Simulation summary

1. Al₄CoCuNi₂ [No. 47]: PW91 calculated electronic band gap 0.00 eV
2. RbS₂Y [No. 166], -1% biaxial strain in the (11-20) plane: PBE average volume per atom 27.3 A^3/atom [measured: unstrained RbS2Y (R-3m): volume = 26.95 Å³/atom (302 K, diffraction)]
3. Bi₂S₃ [No. 166], +0.75% biaxial strain in the (0001) plane: GW (G₀W₀@PBE) calculated electronic band gap 1.05 eV [measured: unstrained Bi2S3 (Pnma): band gap = 1.3 eV (298 K)]
4. ordered Mg₀.₆₂₅Zn₀.₃₇₅S [No. 160]: MACE-MPA-0 (machine-learned potential) E_f -1.02 eV per atom
5. cubic In₂S₄Zn: PBEsol Poisson's ratio from the Hill-averaged bulk and shear moduli 0.325, isotropic aggregate VP 4.982 km s⁻¹, polycrystalline transverse sound velocity 2.535 km s⁻¹, Debye temperature (elastic) 305.8 K
6. layered perovskite Nb₂O₇Sr₂ [No. 36]: r²SCAN lattice parameter a 3.965 Å, cell parameter along the b axis 26.90 Å, lattice parameter c 5.736 Å, density 5.136 g/cc, average nearest-neighbor distance 2.013 Å, smallest first-neighbour distance of niobium 1.821 Å [measured: a = 3.933, b = 26.726, c = 5.683 Å (diffraction, on the paper's own axes), density = 5.1 g/cm³ (X-ray density)]
7. MgZnO2 [R3m], -2.25% biaxial strain in the (10-10) plane: PBEsol (remark: doubtful) hole effective mass (harmonic mean over directions) 0.707 m₀
8. O₂PbZn [No. 99], -3% uniaxial strain along [100], other dimensions held: LDA electron effective mass m* 0.50 m₀
9. inverse spinel Mg₂O₄Sn [No. 74]: PBE electron effective mass m* 0.30 m₀
10. AuSn2 [Pbca], +1.5% biaxial strain in the (001) plane: SCAN mean density of states in a window of roughly ±0.4 eV centred on EF 0.358 states/eV per atom
11. alpha-NaS, +2% uniaxial strain along [11-20]: PBEsol average volume per atom 22.1 A^3/atom [measured: unstrained NaS (R-3m): volume = 26.23 Å³/atom (diffraction)]
12. Co₆Ga₂Mn₃Sn [No. 164], on the lattice of Mn3Co6Ga2Ge: PBEsol net magnetization 1.09 μB/atom
13. CuIr₂ [No. 140], +2% biaxial strain in the (001) plane, other dimensions held: PET-OMAD-S (machine-learned potential) strain energy 18.18 meV/atom, ⟨σ∥⟩ (tension positive) 10.35 GPa
14. Co₂Ni₂PdPt [No. 156]: PBE+rVV10L mean density of states in a window of roughly ±0.2 eV centred on EF 1.182 states/eV per atom, degree of spin polarisation around EF -71.52 %, maximum local spin moment 1.828 μB
15. A15 Mo3Ge [Pm-3n]: r²SCAN mean density of states in a window of roughly ±0.2 eV centred on EF 0.439 states/eV per atom, Voigt–Reuss–Hill shear modulus 128.9 GPa, E_VRH 330.6 GPa, elastic stiffness coefficient c11 462.2 GPa, elastic stiffness coefficient c12 147.9 GPa, elastic stiffness coefficient c44 113.0 GPa
16. CGeSiSn [No. 25], at 8 GPa: r²SCAN distance from C to its farthest first-shell neighbor 1.874 Å, (V − V0)/V0 -6.731 %